Simulation summary

PET-OMat-S (machine-learned potential) run on LaCoNb2O7Br (P4/mmm), -1.5% biaxial strain parallel to (001) finished: volume = 15.2 Å³/atom
PET-OMat-S (machine-learned potential) run on ScTiPd6 (P4/mmm), -2% biaxial strain parallel to (001) finished: volume = 15.3 Å³/atom
optB86b-vdW run on CaAuBi (P63mc), +3% biaxial strain in the (0001) plane finished: volume = 27.0 Å³/atom; vs lab value: unstrained CaAuBi (F-43m): volume = 26.80 Å³/atom (diffraction)
PET-MAD-S 1.6 (machine-learned potential) run on Ni2PtAl3 (P3m1) finished: volume = 13.4 Å³/atom
r2SCAN run on La4Ir3Zn (Pmm2) finished: volume = 24.7 Å³/atom
r2SCAN run on CuWO3F2 (P2_1/m), under an applied pressure of 8 GPa finished: volume = 11.8 Å³/atom
PET-OMat-S (machine-learned potential) run on NiCu3InBi (P3m1) (remark: doubtful: it relaxed to a cell whose proportions differ from the given one's by over 8%) finished: volume = 16.7 Å³/atom
r2SCAN run on InGaBi2 (C2/m), +2.4% biaxial strain in the (001) plane finished: volume = 29.2 Å³/atom
r2SCAN run on V2PdAgS4 (P312) finished: volume = 16.5 Å³/atom
r2SCAN run on Mn3N (P6_322), +1.6% biaxial strain parallel to (10-10) finished: volume = 11.8 Å³/atom
r2SCAN run on TaCo2 (Fd-3m), under an applied pressure of 12 GPa (remark: doubtful) finished: volume = 12.3 Å³/atom; vs lab value: TaCo2 (Fd-3m) at ambient pressure: volume = 12.59 Å³/atom (diffraction)
HSE06 run on Pb4MnSe4Te (I-4) finished: volume = 30.4 Å³/atom
WC run on MgV2ZrO6 (R3), spins ferromagnetic finished: volume = 10.6 Å³/atom
r2SCAN run on BaPdRhGe2 (F222), under an applied pressure of 1.5 GPa finished: volume = 21.4 Å³/atom
PBEsol run on CoAl2SO8 (Cmmm) finished: volume = 8.5 Å³/atom
WC run on BaCa3O4 (Pm-3m) finished: volume = 15.9 Å³/atom